Bi3SbTe6 (space group R3m), -1.6% biaxial strain in the (0001) plane / PBE+D3 / V/N 34.0 Å³ per atom
rhombohedral Sb (space group R-3m), ε_[1-100] = -2.25%, uniaxial / SevenNet-l3i5 (machine-learned potential) / V/N 31.9 Å³ per atom; vs expt.: unstrained Sb (R-3m): volume = 30.14 Å³/atom (diffraction)
Ge3C (space group P-4m2) / MACE-MPA-0 (machine-learned potential) (remark: doubtful: it relaxed to a cell whose proportions differ from the given one's by over 8%) / V/N 16.7 Å³ per atom
TaSi3C2Ge2 (space group Cmm2), external pressure of 5 GPa / PET-OMat-S (machine-learned potential) (remark: doubtful: it relaxed to a cell whose proportions differ from the given one's by over 8%) / V/N 14.8 Å³ per atom
ordered InP0.5As0.5 (space group P-4m2) / PBE+D3 / V/N 27.8 Å³ per atom
niobium nitride (NbN) (space group I41md) / PBEsol / V/N 10.7 Å³ per atom; vs expt.: NbN (Fm-3m): volume = 10.52 Å³/atom (diffraction)
ordered Pd2Ge0.5Si0.5 (space group P-6m2) / r²SCAN / V/N 14.6 Å³ per atom
Hg3SeTe2 (space group Imm2) / MACE-MPA-0 (machine-learned potential) / V/N 35.0 Å³ per atom